rev-vdW-DF2 run on MoWN2 (molybdenum tungsten nitride) (P-6m2), (11-20) face, 4.3 Å film finished: density of states within about 0.2 eV of the Fermi level = 0.637 states/eV per atom
DFT (r2SCAN) run on perovskite lanthanum rhodium oxide finished: volume = 12.5 Å³ per atom [measured: volume = 12.43 Å³/atom (294 K, diffraction)]
DFT-PBEsol run on Cs2SiCl2F4 (I4/mmm) finished: volume = 22.5 Å³ per atom
DFT-PBE run on MoW2N3 (molybdenum tungsten nitride) (R32) finished: density of states within about 0.4 eV of the Fermi level = 0.559 states/eV per atom